Simulation summary

Ba2ZnBi2 [Cmc21] by DFT (r2SCAN) → cell volume per atom 38.5 Å³/atom; vs experiment: Ba2ZnBi2 (Ibam): volume 36.96 Å³/atom (200 K, diffraction)
lead(II) oxalate (PbC₂O₄) [C2/c], biaxially strained by +0.8% in the (010) plane by r2SCAN+rVV10 → cell volume per atom 13.0 Å³/atom
V₂MoSi [Ama2] by SevenNet-0 (machine-learned potential) → cell volume per atom 13.7 Å³/atom
BN [Fmm2] by DFT (LDA) → cell volume per atom 8.6 Å³/atom; vs experiment: BN (F-43m): volume 5.91 Å³/atom (diffraction)
NiAg₂Cu₄ [R3m] by DFT (r2SCAN) → cell volume per atom 13.1 Å³/atom
TaIrSi [Pnma] by MS1 → cell volume per atom 14.5 Å³/atom; vs experiment: volume 14.64 Å³/atom (diffraction)
TiMoCo [Imm2] by DFT-PBEsol → cell volume per atom 13.6 Å³/atom
Cr₃AlN₂ [P6₃/mmc] by DFT (r2SCAN) → cell volume per atom 10.8 Å³/atom
C4Cl3CoO4Ge [R3], at 0.5 GPa by r2SCAN+D3(BJ) → cell volume per atom 18.2 Å³/atom
Pd2Ni [I4/mmm], spins alternating (110) planes by DFT (r2SCAN) → cell volume per atom 13.6 Å³/atom
Pb₄Ga₄GeS₁₂ [P4̄2₁c], biaxially strained by +1.2% in the (001) plane by DFT (r2SCAN) → cell volume per atom 24.5 Å³/atom; vs experiment: unstrained Pb4Ga4GeS12 (P-421c): volume 23.43 Å³/atom (293 K, diffraction)
TiSnS2Se2 [C2/m] by rVV10 → cell volume per atom 23.4 Å³/atom
Tl4WO5 [I4] by SevenNet-l3i5 (machine-learned potential) (remark: doubtful) → cell volume per atom 19.4 Å³/atom
hafnium germanate (HfGeO₄) [Cmmm] by WC → cell volume per atom 11.1 Å³/atom; vs experiment: HfGeO4 (I41/a): volume 10.34 Å³/atom (diffraction)
Ga₅NPAs₃ [P1], Cm configuration, 37% heteroatomic pairs by hybrid DFT (HSE06) → cell volume per atom 19.6 Å³/atom
Gd₂Cu₂In [P4/mbm] by MACE-MPA-0 (machine-learned potential) → cell volume per atom 22.1 Å³/atom
V3C [Pmmn] by PET-OMAD-S (machine-learned potential) → cell volume per atom 11.3 Å³/atom
C2N2Te [Cmce], at 1.5 GPa by MACE-MPA-0+D3(BJ) (machine-learned potential) (remark: doubtful: it relaxed to a cell whose proportions differ from the given one's by over 8%) → cell volume per atom 22.6 Å³/atom
Cu4Ag2Al9 [C2/m], -0.75% uniaxial strain along [010] by DFT-PBEsol → cell volume per atom 14.7 Å³/atom
NpSn₃ [P4/mmm], biaxially strained by +1% in the (100) plane by MACE-MPA-0 (machine-learned potential) → cell volume per atom 25.9 Å³/atom; vs experiment: unstrained NpSn3 (Pm-3m): volume 24.77 Å³/atom (diffraction)
Sc4ZrO [C2/c], +1.5% uniaxial strain along [100] by SevenNet-0 (machine-learned potential) → cell volume per atom 19.1 Å³/atom
sodium titanium disulfide (NaTiS₂) [P3̄m1] by DFT (r2SCAN) → cell volume per atom 18.1 Å³/atom; vs experiment: NaTiS2 (R-3m): volume 17.87 Å³/atom (diffraction)
triclinic disilver dimolybdate, biaxially strained by -2% in the (100) plane by r2SCAN+rVV10 → cell volume per atom 12.9 Å³/atom; vs experiment: unstrained Ag2Mo2O7 (P-1): volume 13.37 Å³/atom (diffraction)
BaNiCl6 [R-3m] by DFT-PBEsol → cell volume per atom 23.3 Å³/atom